Formula	Symmetry	Case	Method	Remark	Result	experimental value
PtZrSnSe6	-	two-dimensional structure	HSEsol	-	calculated band gap 1.36 eV	-
2H-SiC	-	-0.75% biaxial strain in the (0001) plane	PBE	-	lowest optical phonon at the zone centre (negative if imaginary) 262.1 cm⁻¹	-
delta-MoN	P63mc	-	PBE	-	lattice constant a 5.745 Å; lattice constant c 5.672 Å; density 9.009 g/cm³; mean distance to the nearest neighbour 2.150 Å; shortest distance from N to its first shell of neighbours 2.136 Å; longest distance from N to its first shell of neighbours 2.228 Å	a = 5.742, c = 5.619 Å (hexagonal delta, powder XRD); MoN (hexagonal): density = 9.18 g/cm³ (theoretical (full) density)
cubic KHgCl3	Pm-3m	-	PET-OMAD-S (machine-learned potential)	-	formation energy -1.15 eV per atom	KHgCl3 (phase not stated): formation enthalpy = -671.1 kJ/mol
tetragonal LaMnMg2	P4/mmm	-	MACE-MPA-0 (machine-learned potential)	-	bulk modulus 32 GPa	-
monoclinic CaCrCl5	C2/c	-	PET-OMat-S (machine-learned potential)	-	lowest optical phonon at the zone centre (negative if imaginary) -25.68 cm⁻¹	-
orthorhombic Cd2MgZnTe4	Aem2	-	PBE	-	volume 34.0 Å³ per atom	-
α-cristobalite SiO2	P41212	-	PBE0	-	calculated smallest direct gap 8.136 eV	SiO2 (P42/mnm): optical gap = 8.75 eV (single crystal, 290 K, optical absorption threshold)
TaWTe4	-	two-dimensional structure, +2% biaxial strain in its plane	MS2	-	work function 5.10 eV	-
Zn2Al3	C2/m	-1% biaxial strain in the (100) plane	PBEsol	-	longest distance from Al to its first shell of neighbours 2.836 Å; strain normal to the (100) plane 1.168 %	-
orthorhombic CuFeMnO4	Imma	-	PBE	-	density of states within about 0.4 eV of the Fermi level 0.622 states/eV per atom; spin polarisation near the Fermi level -31.93 %; largest spin moment on one atom 2.788 μB	-
cubic FeIrPd2	Fm-3m	-	MACE-MPA-0 (machine-learned potential)	-	formation energy 0.24 eV per atom	-
tetragonal Ca2LaCP	P4mm	+1.5% biaxial strain in the (001) plane	rev-vdW-DF2	-	density of states within about 0.2 eV of the Fermi level 0.110 states/eV per atom	-
orthorhombic CoNi2Si6	Immm	-	PBEsol	-	longest distance from Co to its first shell of neighbours 2.304 Å	-
monoclinic PtNiGeSi	Pm	+1% biaxial strain in the (100) plane	PBEsol	-	longest distance from Ge to its first shell of neighbours 2.881 Å; strain normal to the (100) plane -0.908 %	-
rhombohedral ordered Cd0.5Hg0.5Te	R3m	-1% uniaxial strain along [1-100]	PBEsol	-	volume 34.3 Å³ per atom	-
orthorhombic Na3Sb	Pmm2	at 1 GPa	LAK	doubtful	density of states within about 0.2 eV of the Fermi level 0.187 states/eV per atom; mean Fermi velocity 7.555 10⁵ m/s	-
VZrS4	-	two-dimensional structure	PBEsol	-	mean distance to the nearest neighbour 2.404 Å; height between the outermost atoms 2.981 Å; lattice constant a 3.406 Å; lattice constant b 5.915 Å; mean distance from the V site to its 6 nearest neighbours 2.381 Å	-
monoclinic TiTa2W3	P2/m	-	LDA	-	density of states within about 0.2 eV of the Fermi level 1.004 states/eV per atom	-
SnSSe	-	sheet, -1.2% biaxial strain in its plane	r2SCAN	-	calculated smallest direct gap 1.754 eV	-
cubic Cs2KBiCl6	Fm-3m	-	HSE06	-	calculated band gap 5.00 eV	optical gap = 3.35 eV (powder, diffuse reflectance)
KCl	-	-	GW (G0W0@PBEsol)	-	calculated smallest direct gap 8.097 eV	band gap = 8.5 eV (rock-salt, approximate)
tetragonal ZnSnO2	P4mm	-	PBEsol+D3(BJ)	-	formation energy -1.18 eV per atom	-
OsGe	P213	+0.8% biaxial strain in the (111) plane	PBEsol	without LO-TO splitting	highest zone-center phonon frequency 311 cm⁻¹	-
VGeSi	F222	-	LDA	doubtful: it includes the strain energy of another functional's geometry	formation energy -0.35 eV per atom	-
In2Ga3N5	R3m	-	GFN1-xTB (tight binding)	-	bulk modulus 90 GPa	-
MgZnTe2	P3m1	+2.4% biaxial strain in the (0001) plane	PBE+D3	-	hole mass (harmonic mean over directions) 0.308 m_e; energy relative to the unstrained cell 8.180 meV/atom; mean in-plane stress, positive in tension 1.746 GPa	-
tetragonal KScNb2O6	P4/mmm	-	optB86b-vdW	-	density of states within about 0.2 eV of the Fermi level 0.509 states/eV per atom	-
cubic RuTi	Pm-3m	on the lattice of RuZr	r2SCAN	-	density of states within about 0.2 eV of the Fermi level 0.239 states/eV per atom; mean Fermi velocity 5.209 10⁵ m/s	-
PtPdSe2S2	-	two-dimensional structure, -0.8% biaxial strain in its plane	AM05	doubtful	hole mass (harmonic mean over directions) 0.864 m_e	-
HfSi	Cmmm	started as Amm2	MS2	doubtful: it includes the strain energy of another functional's geometry	energy relative to the Cmmm structure 0.46 meV/atom	-
WMoSSe3	P3m1	-1.5% biaxial strain in the (0001) plane	GW (G0W0@PBE)	-	calculated band gap 1.18 eV	-